Calculated properties

Crystal; Space group; Case; Functional; Remark; Result; observed
Cd5Sn3Se8; R-3m; +1.5% biaxial strain in the (0001) plane; PBEsol; without LO-TO splitting; highest Γ-point phonon frequency 150 cm-1; -
rutile-type ZrO2; P42/mnm; +3% biaxial strain in the (001) plane; PET-MAD-S 1.6 (machine-learned potential); -; volume per atom 13.4 Å^3/atom; unstrained ZrO2 (P21/c): volume 11.88 Å³/atom (diffraction)
Ni8Sn; #139; biaxially strained by -1.5% in the (001) plane; SevenNet-l3i5 (machine-learned potential); without LO-TO splitting; highest Γ-point phonon frequency 266 cm-1; -
Na3TaS2Se2; Fmm2; -; r²SCAN+D3(BJ); -; "mean electronic dielectric constant ε_∞ 4.657; zero-frequency electronic refractive index (directional average) 2.158"; -
SrZnSi; P63/mmc; on the lattice of BaZnSi; PBEsol; -; softest optical mode frequency at q = 0 (negative if unstable) 66.67 cm-1; -
BeMg3SeTeS2; #8; -0.8% axial strain in the [010] direction; HSE06; -; calculated E_g 3.39 eV; -
Ge3C; #160; -0.75% axial strain in the [11-20] direction; HISS; -; calculated E_g 0.00 eV; -
Sr4OSe3; #166; -; GW (G₀W₀@r²SCAN); -; calculated E_g 3.58 eV; -